First-principles data

copper chloride (CuCl2) (space group P4/mmm) by PBE+D3(BJ) -> lattice parameter a 4.494 Å, lattice constant c 3.710 Å, crystal density 2.980 g cm⁻³, average nearest-neighbor distance ⟨dNN⟩ 2.247 Å, d_min(Cu–any atom) 2.247 Å [experimental value: CuCl2 (C2/m): density = 3.386 g/cm³ (anhydrous)]
rhombohedral Ni3Se2 (space group R32), -1.5% biaxial strain in the (0001) plane by GGA-PBEsol -> lattice parameter a 5.853 Å, lattice constant c 7.204 Å, crystal density 7.785 g cm⁻³, average nearest-neighbor distance ⟨dNN⟩ 2.308 Å, shortest center-to-vertex distance in the Se coordination polyhedron 2.308 Å, maximum first-shell Se–neighbour separation r_max 2.365 Å [experimental value: unstrained Ni3Se2 (rhombohedral, R32): density = 7.2 g/cm³ (pycnometer); unstrained Ni3Se2 (α, heazlewoodite type, R32): a = 6.03 Å (X-ray diffraction)]
lutetium bismuth aluminum oxide (LuBiAl2O6) (space group R3), (0001) biaxial strain, ε = +2.4% by GGA-PBE -> lattice parameter a 5.470 Å, lattice constant c 13.03 Å, crystal density 7.878 g cm⁻³, average nearest-neighbor distance ⟨dNN⟩ 2.016 Å, shortest center-to-vertex distance in the Al coordination polyhedron 1.917 Å, maximum first-shell Al–neighbour separation r_max 2.014 Å
rock-salt SSc (space group Fm-3m) by GGA-PBE -> lattice parameter a 5.221 Å, crystal density 3.594 g cm⁻³, average nearest-neighbor distance ⟨dNN⟩ 2.611 Å [experimental value: a = 5.166 Å (diffraction), density = 3.66 g/cm³ (x-ray)]
intermetallic TiCoPtAl (space group Pmmm), (001) biaxial strain, ε = -0.8% by GGA-PBE -> lattice parameter a 3.342 Å, unit-cell parameter b 3.999 Å, lattice constant c 4.192 Å, crystal density 9.747 g cm⁻³, average nearest-neighbor distance ⟨dNN⟩ 2.606 Å, shortest center-to-vertex distance in the Ti coordination polyhedron 2.606 Å
ordered Si0.5Ge0.5 (space group P-6m2) by r²SCAN -> lattice parameter a 3.906 Å, lattice constant c 6.453 Å, crystal density 3.922 g cm⁻³, average nearest-neighbor distance ⟨dNN⟩ 2.381 Å
Hf2Ta3C5 (space group R-3m) by GGA-PBEsol -> lattice parameter a 3.188 Å, lattice constant c 39.07 Å, crystal density 13.91 g cm⁻³, average nearest-neighbor distance ⟨dNN⟩ 2.245 Å, shortest center-to-vertex distance in the C coordination polyhedron 2.228 Å, maximum first-shell C–neighbour separation r_max 2.299 Å
gadolinium silver germanide (Gd6Ag23Ge) (space group Fm-3m) by PBE+U -> lattice parameter a 13.56 Å